Computed values

Task: estimate the r2SCAN result for tetragonal Ru4CuNi2Pt (P4mm, no. 99).
Answer: average volume per atom 12.8 Å^3/atom

Q: What does SevenNet-l3i5 (machine-learned potential) give for monoclinic PtNi (C2/m, no. 12)?
A: The average volume per atom is 13.4 Å^3/atom.

Q: What does HISS give for orthorhombic CuSbTe (Pnma, no. 62)?
A: The average volume per atom is 28.5 Å^3/atom.

Q: What does PBEsol give for monoclinic In5BAs6 (Pm, no. 6)?
A: The average volume per atom is 25.4 Å^3/atom.

Task: estimate the MACE-MPA-0 (machine-learned potential) result for tetragonal Au4PtY5 (P4/mmm, no. 123).
Answer: average volume per atom 23.1 Å^3/atom

Q: What does MEAM (force field) give for hexagonal AlFe3 (P63/mmc, no. 194)?
A: The average volume per atom is 12.1 Å^3/atom.

Q: What does r2SCAN give for cubic GaAlSr6O2 (Fm-3m, no. 225)?
A: The average volume per atom is 27.2 Å^3/atom.

In experiments on PdSe (P42/mbc), the volume is 19.50 Å³/atom (153 K, diffraction).
Q: What does PBEsol give for tetragonal PdSe (P42/mmc, no. 131)?
A: The average volume per atom is 21.4 Å^3/atom.

Q: What does PET-MAD-S 1.6+D3(BJ) (machine-learned potential) give for Cs3ClBr2 (P-3m1)?
A: The average volume per atom is 45.5 Å^3/atom.

Q: What does PET-OMat-S (machine-learned potential) give for CrRh8 (I4/mmm)?
A: The average volume per atom is 13.8 Å^3/atom.

Task: estimate the PET-OMat-S (machine-learned potential) result for Cd4Se3S (P-43m).
Answer: average volume per atom 28.9 Å^3/atom

When Rh3PrB2 (P6/mmm) is measured, the volume is 13.37 Å³/atom (diffraction).
Task: estimate the BEEF-vdW result for hexagonal Rh3PrB2 (P6/mmm, no. 191).
Answer: average volume per atom 13.7 Å^3/atom

Task: estimate the PBEsol result for orthorhombic SnGe6Se5Te2 (Imm2, no. 44).
Answer: average volume per atom 23.9 Å^3/atom

Task: estimate the r2SCAN+rVV10 result for monoclinic CoRh3Zr4 (Pm, no. 6).
Answer: average volume per atom 17.4 Å^3/atom

In experiments on ZnBa2O3 (C2/c), the volume is 17.36 Å³/atom (diffraction).
Q: What does MACE-MPA-0 (machine-learned potential) give for monoclinic ZnBa2O3 (C2/c, no. 15)?
A: The average volume per atom is 18.3 Å^3/atom.

Task: estimate the PET-MAD-S 1.6 (machine-learned potential) result for hexagonal Sn2Al3RuY3 (P-62m, no. 189).
Answer: average volume per atom 22.0 Å^3/atom

In the lab, Ag2TeO3 (P21/c) shows a volume of 15.13 Å³/atom (diffraction).
Task: estimate the PBEsol result for monoclinic Ag2TeO3 (P21/c, no. 14).
Answer: average volume per atom 14.6 Å^3/atom

Q: What does SevenNet-0 (machine-learned potential) give for La6RhCo (R-3)?
A: The average volume per atom is 32.4 Å^3/atom.

Task: estimate the HSE06+D3 result for monoclinic ZrSe2I2 (C2/m, no. 12).
Answer: average volume per atom 33.5 Å^3/atom

Q: What does EAM (force field) give for trigonal WTaTi (P3m1, no. 156)?
A: The average volume per atom is 17.3 Å^3/atom.

Q: What does r2SCAN give for cubic PdTi6Sb (Pm-3, no. 200)?
A: The average volume per atom is 16.8 Å^3/atom.

Q: What does LDA give for hexagonal Al3PdCa3Ge2 (P-62m, no. 189)?
A: The average volume per atom is 19.4 Å^3/atom.

Q: What does MACE-MPA-0 (machine-learned potential) give for NiAg3Al (Cm)?
A: The average volume per atom is 16.1 Å^3/atom.

In the lab, UAsS (P4/nmm) shows a volume of 20.41 Å³/atom (diffraction).
Q: What does PBEsol give for tetragonal UAsS (I4/mmm, no. 139)?
A: The average volume per atom is 19.1 Å^3/atom.